First-principles data

When CdCS₃ in R3̄c, no. 167 is calculated with mBJ, the hole effective mass mh* harmonically averaged over directions is 1.118 mₑ. We ran GLLB-SC on Mg₃STe₂ in I4̄m2, no. 119 and found that its electron effective mass m* is 0.29 mₑ. When cooperite (PtS) is calculated with SevenNet-0 (machine-learned potential), the volume is 19.1 Å3/atom. As measured, it has a volume of 18.36 Å³/atom (diffraction). When Ga2AlN3 in P3m1 (+3% biaxial strain in the (0001) plane) is calculated with DFT (PBEsol), the longitudinal wave velocity of the polycrystalline aggregate is 7.742 km/s, the isotropic aggregate VS is 4.623 km/s and the Debye temperature from elastic constants is 672.4 K.